DFT results

Q: What does DFT-PBE give for TiNiGe2 (space group Pmn21) (-1.5% uniaxial strain along [100])?
A: The V/N is 15.0 Å^3/atom.

Task: estimate the DFT (r2SCAN) result for Cd3STe2 (space group No. 8) ((001) plane strained biaxially by -1.2%).
Answer: reciprocal of the direction-averaged inverse hole effective mass 0.230 m_0, E_strain 2.332 meV per atom and mean in-plane stress σ_∥ (positive = tensile) -0.857 GPa

Task: estimate the DFT-PBEsol result for CuPt-ordered InP0.5As0.5.
Answer: V/N 26.8 Å^3/atom

Q: What does vdW-DF give for ordered WTaSi1.5Ge0.5 (space group No. 25) (remark: doubtful: it relaxed to a cell whose proportions differ from the given one's by over 8%)?
A: The V/N is 16.4 Å^3/atom.

Q: What does AM05 give for ordered PbZr0.5Ti0.5O3 (space group No. 160) (ε_[0001] = -2%, uniaxial)?
A: The electron effective mass m* is 1.13 m_0.

Q: What does MACE-MPA-0 (machine-learned potential) give for BaSnZr2O6 (space group No. 121)?
A: The V/N is 14.8 Å^3/atom.

Q: What does PET-OMat-S+D3(BJ) (machine-learned potential) give for ordered In0.75Ga0.25As (space group No. 38) (P = 6 GPa)?
A: The V/N is 24.9 Å^3/atom.

Task: estimate the rev-vdW-DF2 result for Al3B5N8 (space group No. 5) ((100) plane strained biaxially by -1.5%).
Answer: cell length a 11.33 Å, unit-cell parameter b 4.592 Å, cell parameter along the c axis 5.391 Å, theoretical density 2.965 g/cm3, ⟨d_NN⟩ 1.525 Å and distance from boron to the closest atom in its first coordination shell 1.440 Å

Task: estimate the DFT-PBE result for RbCaClI2 (space group P4/mmm) (at 4 GPa).
Answer: V/N 35.8 Å^3/atom

Task: estimate the DFT-PBE result for Ga3AsSb2 (space group No. 44) (ε_[010] = +0.5%, uniaxial).
Answer: theoretical energy band gap 0.00 eV

When CsF (Fm-3m) is measured, the highest zone-centre phonon is 127 cm⁻¹ (film, far-infrared transmission).
Task: estimate the DFT-PBE result for NaCl-type cesium fluoride ((001) plane strained biaxially by +3%) (remark: without LO-TO splitting).
Answer: highest phonon wavenumber at q = 0 (without LO–TO splitting) 122 1/cm

Q: What does DFT-PBEsol give for B5N2Sb2As (space group No. 5)?
A: The average distance from the B site to its first coordination shell is 1.670 Å.